[r²SCAN+rVV10] Bi2MoTe2 [Pmm2]: magnetization M = 0.00 Bohr magnetons per atom
[GGA-PBEsol] OsIr3Al4 [Im-3m]: ρ_calc = 13.62 g/cc, formation energy with respect to competing phases = -9 meV/atom, electronic DOS g(EF) = 0.15 per eV per atom
[r²SCANh] MgGa(CN2)2(OH) [Cc]: ε(0) = 10.4
[r²SCAN+rVV10] DyInI3Br [P-1]: ρ_calc = 5.12 g/cc, formation energy with respect to competing phases = 56 meV/atom
[r²SCAN] YTa3O6 [P-62m]: compression modulus = 182 GPa
[r²SCAN] BaCu2 [P6/mmm], spin-orbit: if heavy: phonon-limited resistivity at 300 K along the most conductive direction (r2SCAN, with any spin-orbit correction) = 15.08 micro-ohm cm, resistivity along the most resistive direction divided by that along the least resistive (r²SCAN, any spin-orbit correction included) = 1.37, r2SCAN Ziman electron-phonon resistivity at 77 K, SOC-corrected where applicable = 3.38 micro-ohm cm, (1/ρ)(dρ/dT) of the phonon-limited resistivity at 300 K in r2SCAN with any SOC correction = 0.345 % per K, electron transport relaxation time τtr at 300 K (Drude model, r2SCAN, incl. any SOC correction) = 17.3 fs, plasma energy ħω_p calculated with r2SCAN, including any SOC shift = 4.13 eV
[r²SCAN] NaMg2AlSe4 [Pmn21]: formation enthalpy = -1.34 eV per atom
[Boltzmann equation in r²SCAN+U, with Ni's mass set to 42.8] nickel orthosilicate (Ni2SiO4) [Fd-3m], temperature: 300, mass of: Ni, mass: 42.8 (remark: without scattering by spins): lattice thermal conductivity along the b axis at 300 K (BTE, r2SCAN+U) with the atomic mass of one element modified = 29.52 W m-1 K-1, r²SCAN+U Boltzmann transport lattice thermal conductivity κ_lat along c at 300 K with one element assigned a different mass = 29.52 W m-1 K-1
[r²SCAN] BN [F-43m]: cell volume per atom = 5.9 Å3/atom; vs experiment: volume = 5.91 Å³/atom (diffraction)
[r²SCAN] Mg14Ti7O12N9 [P-3m1]: shear modulus = 155 GPa, Young's modulus of elasticity = 371 GPa
[r²SCAN] LaPb3O(0 0 1) surface [P4/nmm]: surface energy γ = 0.17 J/m²
[r²SCAN] LiFeSi2 [Fm-3m]: magnetization M = 0.00 Bohr magnetons per atom